orthorhombic Pb2ZrSnO6 (Amm2) was studied in MACE-MPA-0+D3(BJ) (machine-learned potential) (remark: without LO-TO splitting), where its top optical phonon equals 731 cm-1. Within DFT (r2SCAN), marcasite-type RuAs2 (Pnnm) (remark: without LO-TO splitting) is found to have a top optical phonon of 303 cm-1. orthorhombic Ag2PdO2 (Immm) (under 2 GPa pressure) was studied in WC (remark: without LO-TO splitting), where its top optical phonon equals 481 cm-1. In the lab, unstrained ZnO (P63mc) shows a highest zone-centre phonon of 551.7 cm⁻¹ (single crystal, 10 K, inelastic neutron scattering). wurtzite ZnO (P63mc) (-1% [11-20] uniaxial strain) was studied in Tersoff (force field) (remark: without LO-TO splitting), where its top optical phonon equals 676 cm-1.